[PBE] MoSi [P213], (001) surface, 9.8 Å film: mean distance to the nearest neighbour = 2.501 Å, distance between the film's outermost nuclei = 8.039 Å, shortest distance between two atoms = 2.446 Å
[r2SCAN] ordered PbSe0.5Te0.5 [P-1], neutral Pb_Se center, 32 atoms per supercell (remark: doubtful: the moment doesn't fit the electron count, so bands are partly filled on this k-mesh): net spin moment of the cell = 0.834 μB, largest spin moment on one atom = 0.147 μB
[PBEsol] HfRu intermetallic, (110) surface slab, ~11 Å thick, outermost Hf replaced by Li: work function = 3.9 eV
[PBEsol] B2 NiMn(110) surface [Pm-3m], 12.2-Å-thick slab: density of states within about 0.2 eV of the Fermi level = 0.637 states/eV per atom, spin polarisation near the Fermi level = -32.69 %, largest spin moment on one atom = 3.671 μB
[PBE+D3(BJ)] YCI [C2/m], ultrathin sheet, 2 ML: mean distance to the nearest neighbour = 2.245 Å, height between the outermost atoms = 17.34 Å, mean spacing of the layers = 10.38 Å
[LDA] rock-salt PbSe, neutral Pb_Se center, Se-rich limit, 32-atom supercell (remark: doubtful: it includes the strain energy of another functional's geometry): formation energy = 3.1 eV
[HSE06] Cd4SSeTe2 [R3m]: calculated band gap = 0.9 eV
[HSEsol] tin platinum selenide (SnPtSe4), ultrathin sheet: electron affinity = 4.5 eV
[optB88-vdW] Li2CdSiGe2 [R3m], Pb_Li center (site 2 of 2), 1/8 substitution (remark: doubtful: it includes the strain energy of another functional's geometry): substitution energy = 2.0 eV
[HSE06@PBE] Mg2AsI(11-20) surface [P3m1], 8.2-Å-thick slab: calculated band gap = 2.0 eV
[revTPSS] HfNi4P2 [P42/mnm]: density of states within about 0.4 eV of the Fermi level = 0.675 states/eV per atom
[PBEsol] LaRu2As2 [I4/mmm], neutral La-on-Ru antisite, 25-atom cell: density of states within about 0.4 eV of the Fermi level = 0.520 states/eV per atom
[PET-MAD-S 1.6 (machine-learned potential)] ruthenium cobalt nickel germanide (RuCoNiGe6) [P3m1], (11-20) surface, 4.1-Å-thick slab: surface energy = 1.1 J/m²
[r2SCAN+D3(BJ)] Bi3SbTe6 [Pm], ultrathin sheet, 1 ML: mean electron effective mass = 0.11 electron masses
[PBEsol] magnesium hafnium titanium oxide (MgHfTiO5) [C2/m]: shortest distance between two atoms = 1.844 Å
[PBE] PdAl2, (111) film, about 14 Å thick, with Ge for the outermost Al (remark: doubtful): density of states within about 0.2 eV of the Fermi level = 0.440 states/eV per atom
[LDA (VWN)] ordered In0.75Ga0.25N [Pm], Si_N center (site 4 of 4), 25% Si-doped: calculated gap between filled and empty levels = 0.000 eV
[LDA] InS [P63/mmc], sheet, 1 layer: calculated band gap = 1.7 eV [measured: bulk InS (Pnnm): band gap = 1.9 eV (single crystal, 300 K, optical measurements)]
[PBE] Ga2NAs [R3m], (11-20) surface, 3.6 Å film: surface energy = 0.1 J/m²
[MACE-MPA-0 (machine-learned potential)] Cu2CdSn intermetallic [P-6m2]: elastic constant C44 = 25.84 GPa, Poisson's ratio (Hill average) = 0.394, longitudinal speed of sound in a polycrystal = 3.367 km/s, transverse speed of sound in a polycrystal = 1.407 km/s, elastic Debye temperature = 176.8 K
[r2SCAN] nickel aluminum antimonide (Ni3Al2Sb2) [Cm], (010) surface, 5.9-Å-thick slab (remark: doubtful: it includes the strain energy of another functional's geometry): surface energy = 1.3 J/m²
[HSE06@PBE] indium gallium phosphide (InGa2P3) [Cmc2_1], (110) surface, 11.6-Å-thick slab: calculated band gap = 2.2 eV
[r2SCAN] silver oxide (AgO) [P4_2/mmc], neutral H_i center, 32 atoms per supercell: density of states within about 0.4 eV of the Fermi level = 0.475 states/eV per atom
[r2SCAN] MgZnSiGeO6 [R3] (remark: doubtful: it includes the strain energy of another functional's geometry): energy of mixing from MgZnGe2O6 and MgZnSi2O6 in the R3 structure = 6.209 meV/atom